Q: What does optB86b-vdW give for B2 RuAl (Pm-3m)?
A: The isotropic shear modulus is 109 GPa, the isotropic Young's modulus is 279 GPa, the isotropic Poisson's ratio is 0.281, the elastic constant C11 is 329 GPa, the elastic constant C12 is 155 GPa and the elastic constant C13 is 155 GPa.
In experiments on it, the shear modulus is 106 GPa (polycrystal, experimental column of Table 8), the Young's modulus is 267 GPa (B2) and the Poisson's ratio is 0.28 (polycrystal, experimental column of Table 8).

Task: estimate the optB86b-vdW result for alpha-Zr (P6_3/mmc).
Answer: isotropic shear modulus 33.0 GPa, isotropic Young's modulus 89.0 GPa, isotropic Poisson's ratio 0.349, elastic constant C11 148 GPa, elastic constant C12 68.4 GPa and elastic constant C13 70.9 GPa
In experiments on Zr (P63/mmc), the shear modulus is 36.8 GPa, the Young's modulus is 95 GPa (298 K, commercial purity), the Poisson's ratio is 0.34 (polycrystal, 295 K), the C11 is 143.5 GPa (alpha, hcp, single crystal, 292.85 K, adiabatic), the C12 is 72.8 GPa (single crystal, ultrasonic) and the C13 is 67 GPa (single crystal).

Task: estimate the PBE0 result for rock-salt TiC (Fm-3m).
Answer: isotropic shear modulus 211 GPa, isotropic Young's modulus 505 GPa, isotropic Poisson's ratio 0.198, elastic constant C11 561 GPa, elastic constant C12 137 GPa and elastic constant C13 137 GPa
In experiments on it, the shear modulus is 193 GPa (298 K), the Young's modulus is 451 GPa (NaCl type, 298 K), the Poisson's ratio is 0.19, the C11 is 500 GPa and the C12 is 113 GPa (cubic, single crystal, 298 K).

Q: What does PBE+D3 give for CeAl2 (Fd-3m)?
A: The isotropic shear modulus is 52.2 GPa, the isotropic Young's modulus is 128 GPa, the isotropic Poisson's ratio is 0.227, the elastic constant C11 is 170 GPa, the elastic constant C12 is 32.3 GPa and the elastic constant C13 is 32.3 GPa.
Measurements on CeAl2 (Fd-3m) find a Poisson's ratio of 0.168.

Task: estimate the rev-vdW-DF2 result for β-CoAl.
Answer: isotropic shear modulus 121 GPa, isotropic Young's modulus 299 GPa, isotropic Poisson's ratio 0.233, elastic constant C11 312 GPa, elastic constant C12 124 GPa and elastic constant C13 124 GPa
In the lab, CoAl (Pm-3m) shows a Young's modulus of 300 GPa.

Q: What does DFT (LDA) give for pyrite-type PtSb2 (Pa-3)?
A: The isotropic shear modulus is 66.6 GPa, the isotropic Young's modulus is 170 GPa, the isotropic Poisson's ratio is 0.278, the elastic constant C11 is 251 GPa, the elastic constant C12 is 66.1 GPa and the elastic constant C13 is 66.1 GPa.
Measurements on it find a C11 of 260 GPa (pyrite, single crystal, 298 K, ultrasonic pulse-echo) and a C12 of 68 GPa (pyrite, single crystal, 298 K, ultrasonic pulse-echo).

Q: What does RPBE give for Ni3V2O8 (Cmce)?
A: The isotropic shear modulus is 58.0 GPa, the isotropic Young's modulus is 149 GPa, the isotropic Poisson's ratio is 0.286, the elastic constant C11 is 180 GPa, the elastic constant C12 is 71.4 GPa and the elastic constant C13 is 78.9 GPa.

Task: estimate the r2SCANh result for filled skutterudite PrFe4P12.
Answer: isotropic shear modulus 135 GPa, isotropic Young's modulus 319 GPa, isotropic Poisson's ratio 0.184, elastic constant C11 357 GPa, elastic constant C12 74.2 GPa and elastic constant C13 74.2 GPa

Task: estimate the LAK result for ZB GaAs.
Answer: isotropic shear modulus 50.5 GPa, isotropic Young's modulus 120 GPa, isotropic Poisson's ratio 0.193, elastic constant C11 114 GPa, elastic constant C12 41.0 GPa and elastic constant C13 41.0 GPa
Experimentally, it has a shear modulus of 48.7 GPa, a Young's modulus of 119 GPa (single crystal), a Poisson's ratio of 0.24, a C11 of 117.6 GPa (single crystal) and a C12 of 53.4 GPa (cubic, 298 K).

Q: What does r2SCAN+rVV10 give for orthorhombic CaZn2 (Imma)?
A: The isotropic shear modulus is 28.1 GPa, the isotropic Young's modulus is 71.5 GPa, the isotropic Poisson's ratio is 0.273, the elastic constant C11 is 122 GPa, the elastic constant C12 is 14.9 GPa and the elastic constant C13 is 37.9 GPa.

Task: estimate the r2SCAN+rVV10 result for AlB2-type CrB2 (P6/mmm).
Answer: isotropic shear modulus 202 GPa, isotropic Young's modulus 469 GPa, isotropic Poisson's ratio 0.163, elastic constant C11 625 GPa, elastic constant C12 92.3 GPa and elastic constant C13 72.2 GPa
Measurements on it find a shear modulus of 175 GPa (single crystal, 300 K, rectangular parallelepiped resonance), a Young's modulus of 540 GPa, a Poisson's ratio of 0.207 (300 K, Hill average of measured elastic constants), a C11 of 583.7 GPa (single crystal, 300 K, rectangular parallelepiped resonance), a C12 of 117.3 GPa (single crystal, 300 K, rectangular parallelepiped resonance) and a C13 of 119.7 GPa (single crystal, 300 K, rectangular parallelepiped resonance).

Q: What does revPBE+D3 give for LaFe4Sb12 (Im-3)?
A: The isotropic shear modulus is 64.8 GPa, the isotropic Young's modulus is 160 GPa, the isotropic Poisson's ratio is 0.238, the elastic constant C11 is 228 GPa, the elastic constant C12 is 39.0 GPa and the elastic constant C13 is 39.0 GPa.
Measurements on LaFe4Sb12 (Im-3) find a shear modulus of 57 GPa (skutterudite, 298 K, 99% dense), a Young's modulus of 141 GPa (ultrasound and nanoindentation) and a Poisson's ratio of 0.23 (skutterudite, 298 K, 99% dense).

Task: estimate the DFT-HSE06 result for cubic PbF2 (Fm-3m).
Answer: isotropic shear modulus 24.9 GPa, isotropic Young's modulus 66.9 GPa, isotropic Poisson's ratio 0.344, elastic constant C11 110 GPa, elastic constant C12 52.3 GPa and elastic constant C13 52.3 GPa
Measurements on PbF2 (Fm-3m) find a shear modulus of 22.97 GPa (fluorite, single crystal, 300 K, Hill average of single-crystal constants, ultrasonic pulse), a Young's modulus of 60.6 GPa (β), a Poisson's ratio of 0.334 (fluorite, single crystal, 298 K, Hill average of single-crystal constants, resonance), a C11 of 88.8 GPa (fluorite, single crystal) and a C12 of 47.2 GPa (cubic, single crystal, 300 K).

Task: estimate the r2SCAN+D4 result for wurtzite GaN (P63mc).
Answer: isotropic shear modulus 115 GPa, isotropic Young's modulus 290 GPa, isotropic Poisson's ratio 0.260, elastic constant C11 369 GPa, elastic constant C12 137 GPa and elastic constant C13 98.4 GPa
In experiments on it, the shear modulus is 121 GPa (wurtzite, single crystal, indentation), the Young's modulus is 294 GPa, the Poisson's ratio is 0.18 (single crystal, 298 K), the C11 is 359.4 GPa (wurtzite, single crystal, 303 K, resonant ultrasound spectroscopy with laser-Doppler interferometry), the C12 is 145 GPa (wurtzite, single crystal, bulk) and the C13 is 106 GPa (single crystal, 300 K).

Task: estimate the MS2 result for chalcopyrite CuGaSe2 (I-42d).
Answer: isotropic shear modulus 30.8 GPa, isotropic Young's modulus 80.5 GPa, isotropic Poisson's ratio 0.306, elastic constant C11 94.5 GPa, elastic constant C12 55.8 GPa and elastic constant C13 56.5 GPa

Task: estimate the AM05 result for HgIn2Te4 (I-42m).
Answer: isotropic shear modulus 13.5 GPa, isotropic Young's modulus 33.8 GPa, isotropic Poisson's ratio 0.253, elastic constant C11 35.5 GPa, elastic constant C12 21.1 GPa and elastic constant C13 15.3 GPa
Experimentally, it has a C11 of 43.1 GPa (defect stannite, single crystal, 77 K or room temperature, ultrasonic pulse superposition), a C12 of 25.4 GPa (defect stannite, single crystal, 77 K, ultrasonic) and a C13 of 21.8 GPa (defect stannite, single crystal, 77 K or room temperature, ultrasonic pulse superposition).